DFT results

| Crystal | Space group | Functional | Bulk modulus [GPa] | observed |
|---|---|---|---|---|
| NaF₂(BF₄) | P1̄, no. 2 | r²SCAN | 23 | - |
| δ-MoN | P6₃mc, no. 186 | r²SCAN | 345 | bulk modulus 345 GPa (powder, synchrotron X-ray diffraction in a diamond anvil cell) |
| KBeP | P4/nmm, no. 129 | r2SCAN+rVV10 | 33 | - |
| antiperovskite Mg₃BiN | - | r²SCAN | 81 | - |
| MnPd₂Zn | P4/mmm, no. 123 | r²SCAN | 151 | - |
| beta-TeO₃ | - | GGA-PBE | 91 | - |
| Ti₇O₉ | P6̄, no. 174 | GGA-PBE | 237 | - |
| Eu2TiN3H | Immm | r²SCAN | 139 | - |
| TbReSi₂ | Cmcm, no. 63 | GGA-PBE | 128 | - |
| ReCo | Pmma, no. 51 | r²SCAN | 297 | - |
| CuInGeSe₄ | I4̄, no. 82 | r2SCAN+rVV10 | 45 | - |
| Ti2AlB2 | P-6m2 | r²SCAN | 166 | - |
| LaYSi₄ | I4̄m2, no. 119 | r²SCAN | 85 | - |
| Ti₂B₂H₃ | R3̄m, no. 166 | r²SCAN | 215 | - |
| Ni₆GaGe₂ | P6̄2m, no. 189 | r²SCAN | 189 | - |
| Na₂PbO₃ | C2/c, no. 15 | r²SCAN | 83 | - |